DFT results

In4AlP5 (R3m) / TM / volume per atom: 24.3 A^3/atom
ordered Ta0.5Nb0.5As0.5P0.5 (Cm) / rev-vdW-DF2 / volume per atom: 16.8 A^3/atom
wurtzite aluminum arsenide (P63mc) / DFT-PBEsol / volume per atom: 22.8 A^3/atom; vs experimental value: AlAs (F-43m): volume = 22.67 Å³/atom (diffraction)
AgNiLa2 (R3m) / DFT-PBEsol / volume per atom: 26.5 A^3/atom
1T-SnSSe, +3% uniaxial strain along [11-20] / r²SCAN+D3(BJ) / volume per atom: 24.9 A^3/atom
Ba2Br5 (Ibam) / rev-vdW-DF2 / volume per atom: 33.3 A^3/atom
InHg2CuTe4 (Cm) / mBEEF / volume per atom: 32.4 A^3/atom
ScSe (scandium monoselenide) (P63/mmc) / DFT-PBEsol / volume per atom: 19.7 A^3/atom; vs experimental value: ScSe (Fm-3m): volume = 20.09 Å³/atom (diffraction)